Simulation summary

PBEsol gives a (010)-oriented orthorhombic Ti2NbCN2 surface (Imm2, orthorhombic) (film thickness 8.6 Å) (remark: doubtful) a density of states within about 0.2 eV of the Fermi level of 0.474 states/eV per atom.

PBE+D3(BJ) predicts that a (11-20) film of CdZnS2 (about 8 Å thick (on the ordered crystal's own axes)) has an electron affinity of 3.7 eV.

PBE+D3(BJ) predicts that a two-dimensional (2D) nanosheet of monoclinic BiSbSeTe2 (C2/m, monoclinic) (1 layer thick) has a mean distance to the nearest neighbour of 2.983 Å, a height between the outermost atoms of 7.189 Å, a lattice constant a of 4.218 Å and a lattice constant b of 7.312 Å.

LDA predicts that a (001)-oriented CrB-type ZrSi surface (film thickness 9.4 Å) (remark: doubtful) has a density of states within about 0.2 eV of the Fermi level of 0.330 states/eV per atom.

PBE gives tetragonal Cd2TeSe (P4/mmm, tetragonal) (remark: doubtful) a density of states within about 0.4 eV of the Fermi level of 0.256 states/eV per atom.

revPBE gives a (110)-oriented γ-CuBr surface (film thickness 6.1 Å) (remark: doubtful: it includes the strain energy of another functional's geometry) a surface energy of -0.2 J/m².

r²SCAN predicts that a (010)-oriented marcasite FeTe2 surface (Pnnm, orthorhombic) (film thickness 18.8 Å) (remark: doubtful) has a density of states within about 0.2 eV of the Fermi level of 0.316 states/eV per atom.

LDA gives hexagonal CaIn2 (P6_3/mmc, hexagonal) a density of states within about 0.2 eV of the Fermi level of 0.165 states/eV per atom.

LDA gives monoclinic HfWMo2SeTe7 (Pm, monoclinic) a density of states within about 0.4 eV of the Fermi level of 0.348 states/eV per atom.

PBEsol predicts that a (100)-oriented orthorhombic Cd2ZnS2Se surface (Imm2, orthorhombic) (film thickness 6.1 Å) has a mean distance to the nearest neighbour of 2.376 Å, a distance between the film's outermost nuclei of 4.360 Å and a shortest distance between two atoms of 2.241 Å.

PET-OMat-S (machine-learned potential) gives a neutral vacant Sn site (site 5 of 5) in trigonal Sn5Si (P-3m1, trigonal) (36-site supercell, μ_Sn at the Sn-rich limit) a formation energy of 1.5 eV.

PBEsol gives C14 YOs2 a lattice constant a of 5.251 Å and a lattice constant c of 8.805 Å. In the lab, YOs2 (P63/mmc) shows a = 5.307, c = 8.79 Å (hexagonal Laves C14, MgZn2-type, 300 K, powder XRD).

PBEsol gives P at the Se position in tetragonal YSe (I4/mmm, tetragonal) (-2.4% biaxial strain in the (001) plane, 1/16 doping) a lattice constant a of 3.928 Å, a lattice constant c of 5.718 Å, a mean distance from the doped site to its 6 nearest neighbours of 2.700 Å and a change in volume per atom of -0.008 %.

HSE06@PBE gives the (110) surface of AlN (F-43m) (9.3 Å film) a calculated smallest direct gap of 4.164 eV. Measurements on AlN (F-43m) find a smallest direct gap of 5.93 eV (film, spectroscopic ellipsometry).

PBEsol gives a (11-20)-oriented hexagonal Sb2InP3 surface (P-6m2, hexagonal) (film thickness 9.2 Å) a surface energy of 0.3 J/m².

WC predicts that orthorhombic Al3As2P (Imm2, orthorhombic) has a calculated band gap of 1.4 eV.

r²SCAN predicts that a thin (001)-oriented layer of AlCu (about 13 Å thick, orientation given in the ordered crystal's axes, with gold in place of the outermost copper) has a calculated band gap of 0.0 eV.

PBEsol predicts that a two-dimensional (2D) nanosheet of WMoTeS3 (remark: doubtful: it includes the strain energy of another functional's geometry) has an energy of mixing from WMoS4 and WMoTe4 as such sheets of 19.28 meV/atom.

PBE gives Sc4PdPtCd2Zn4 (Cm) (remark: doubtful: the average over energy may be far from the value at the Fermi level itself, and can even change the other way) a density of states within about 0.4 eV of the Fermi level of 0.779 states/eV per atom.

r²SCAN gives N at the C position (site 4 of 4) in monoclinic Si5C4Ge (Cm, monoclinic) (with 25% nitrogen) a lattice constant a of 10.65 Å, a lattice constant b of 3.221 Å, a lattice constant c of 7.908 Å, a mean distance from the doped site to its 4 nearest neighbours of 1.922 Å and a change in volume per atom of -1.172 %.

rev-vdW-DF2 gives a sheet of 1T-TiSSe (P3m1) (2 layers) (remark: doubtful) a work function of 5.7 eV.

PBEsol+D3(BJ) gives the (010) surface of cotunnite-type CaH2 (Pnma) (7.1 Å film) an ionization energy of 4.3 eV.

LDA gives a neutral Te antisite on the Se site (site 2 of 2) in trigonal Cd3SeTe2 (P3m1, trigonal) (relative to the pure elements, supercell of 36 atoms) (remark: doubtful: it includes the strain energy of another functional's geometry) a formation energy of 0.2 eV.

PBEsol gives the (111) surface of Ru (Fm-3m) (19.6 Å film) a surface energy of 2.8 J/m².